First-principles data

formula, symmetry, case, method, remark, result, measured
fluorite-type Al2Cu, #225, -, PBEsol, -, lattice parameter along the a axis 5.723 Å; theoretical density 4.165 g/cc; ⟨d_NN⟩ 2.478 Å; minimum first-shell distance around Cu 2.478 Å; largest Cu–ligand distance in the first coordination shell 2.478 Å, "Al2Cu (khatyrkite, I4/mcm): density = 4.42 g/cm³ (calculated from X-ray cell, natural crystal with minor Zn)"
rutile GeO2, P42/mnm, "+2% biaxial strain in the (100) plane, other dimensions held", revPBE+D3(BJ), -, calculated band gap 1.02 eV, "unstrained GeO2 (rutile, P42/mnm): band gap = 4.68 eV (10 K, optical absorption)"
wurtzite CdTe, P63mc, -1% biaxial strain in the (0001) plane, PBE, -, lowest ω_opt(Γ) (< 0 if imaginary) 23.87 1/cm, -
BaSnBr4, P4/nmm, on the lattice of PbSnBr4, rVV10, -, ⟨d_NN⟩ 3.002 Å; mean Ba-site bond distance (CN = 13) 3.683 Å, -
Li2TiWO6, P4/m, -, r2SCAN, -, calculated direct band gap 2.307 eV, -
tetragonal AgSbO2, #99, -, LDA, -, conduction-band effective mass 0.70 m₀, -
NaLaTiO4, I4mm, -, PBEsol, -, theoretical density 5.105 g/cc; ⟨d_NN⟩ 2.057 Å; lattice parameter along the a axis 3.783 Å; lattice parameter c 12.45 Å; mean Na-site bond distance (CN = 9) 2.660 Å, -
monoclinic Ga2PAs, #8, +3% uniaxial strain along [100], PBEsol, -, mean atomic volume 21.7 Å³/atom, -
rhombohedral KTaS3, #160, at 2 GPa, HSE06, -, calculated band gap 0.90 eV, -
CsMn2P2, I4/mmm, spins alternating (100) planes, LDA, -, total magnetic moment per atom 0.00 μ_B/atom, -
rhombohedral KAsGeO, #160, -, MACE-MPA-0 (machine-learned potential), doubtful: it relaxed to a cell whose proportions differ from the given one's by over 8%, lowest ω_opt(Γ) (< 0 if imaginary) 37.54 1/cm, -
monoclinic PtPdIr2Si4, #6, -, PBE, -, mean Ir-site bond distance (CN = 10) 2.662 Å, -
tetragonal Sr2HfZrO6, #87, -, LDA, -, calculated direct band gap 3.888 eV, -
trigonal Ga4TeSe3, #156, -, SevenNet-l3i5+D3(BJ) (machine-learned potential), -, lowest ω_opt(Γ) (< 0 if imaginary) 15.44 1/cm, -
hexagonal LuNi5, #191, +2% uniaxial strain along [1-100], PBE, -, total magnetic moment per atom 0.26 μ_B/atom, -
monoclinic LiFeS2O8, #12, -, PBE, -, calculated band gap 0.67 eV, -
orthorhombic Ru2CuNi, #47, -, PBEsol, -, mean atomic volume 12.2 Å³/atom, -
monoclinic Hf8C3N3, #12, +2% biaxial strain in the (001) plane, PET-OMAD-S (machine-learned potential), -, mean atomic volume 13.8 Å³/atom, -
orthorhombic TbCrMn11, #44, -, PBE, -, enthalpy of formation 0.02 eV/atom, -
tetragonal Mg3ZnO4, #123, -1.2% uniaxial strain along [001], HSE06@PBE, -, calculated band gap 4.42 eV, -
tetragonal Pb2SeS, #115, -, r2SCAN, -, conduction-band effective mass 0.44 m₀, -
Ba3MgSn4O12, Pmm2, -, PBEsol, -, conduction-band effective mass 0.29 m₀, -
Ge3Si3N8, Imm2, -1.5% biaxial strain in the (001) plane, PBE+D3, doubtful, directionally averaged hole effective mass (harmonic mean) 0.938 m₀, -
hexagonal AuMg3, #194, -, SevenNet-l3i5 (machine-learned potential), doubtful: it includes the strain energy of another functional's geometry, enthalpy of formation -0.33 eV/atom, -
monoclinic YScAl2N4, #8, -, PBE, -, conduction-band effective mass 0.38 m₀, -
monoclinic AlB3N4, #12, -, rVV10, -, mean atomic volume 9.3 Å³/atom, -
Nd2Fe4Cu2P5, I4/mmm, -, PBE, -, enthalpy of formation -0.72 eV/atom, -
orthorhombic Al3B5N8, #25, at 2 GPa, rev-vdW-DF2, doubtful, directionally averaged hole effective mass (harmonic mean) 1.106 m₀, -
monoclinic SnGe2Si3N8, #6, "+2% uniaxial strain along [001], other dimensions held", HSE06@PBE, -, calculated direct band gap 3.556 eV, -
rhombohedral In6AlP3Sb4, #160, at 1 GPa, PET-OMat-S (machine-learned potential), without LO-TO splitting, highest Γ-point phonon frequency 314 1/cm, -
Bi2Sb4Te9, -, sheet, PBE, -, CBM depth below vacuum 4.42 eV, -
L12 PtFe3, Pm-3m, -, r2SCAN, doubtful, average Fermi velocity 3.084 10⁵ m/s, -